| compound | symmetry | method | cell volume per atom [A^3/atom] | experiment |
|---|---|---|---|---|
| tetragonal KAlPo₂ | #140 | r2SCAN+rVV10 | 34.1 | - |
| hexagonal TlPt₂S₃ | #186 | r2SCAN+rVV10 | 21.6 | - |
| orthorhombic CaPtGe | #62 | PBEsol | 19.2 | volume = 19.59 Å³/atom (diffraction) |
| Sr2IrAl | P-6m2 | r²SCAN | 34.3 | - |